DFT results

As measured, LuVO4 (I41/amd) has a bulk modulus of 147 GPa (powder, high-pressure X-ray diffraction in methanol-ethanol). Within DFT-PBEsol, zircon LuVO₄ is found to have a K_0 of 147 GPa. Within MACE-MPA-0 (machine-learned potential), WNi7 (space group P-6m2) is found to have a K_0 of 225 GPa. Mg4Co2NiZn (space group R-3m) was studied in DFT-r2SCAN, where its K_0 equals 68 GPa. Cd1 Cl6 Cs1 In1 (space group No. 149) was studied in DFT-r2SCAN, where its K_0 equals 17 GPa. Ag3 Cr1 Pt4 (space group No. 139) was studied in MACE-MPA-0 (machine-learned potential), where its K_0 equals 149 GPa. Within DFT-PBEsol, In1 Ir7 (space group No. 225) is found to have a K_0 of 335 GPa. Within DFT-r2SCAN, Au1 Hg1 Sc1 (space group No. 123) is found to have a K_0 of 102 GPa. In1 O4 Sb1 (space group No. 65) was studied in SG4, where its K_0 equals 174 GPa. Within MACE-MPA-0 (machine-learned potential), Mo4Cu3 (space group Fmmm) is found to have a K_0 of 204 GPa. B1 Lu1 P1 Ru2 (space group No. 63) was studied in DFT-r2SCAN, where its K_0 equals 198 GPa. Within SevenNet-l3i5 (machine-learned potential), Fe4CoNi15 (space group P4/mmm) is found to have a K_0 of 197 GPa. Within PET-MAD-S 1.6 (machine-learned potential), Al1 Ga1 In1 N3 (space group No. 107) is found to have a K_0 of 192 GPa.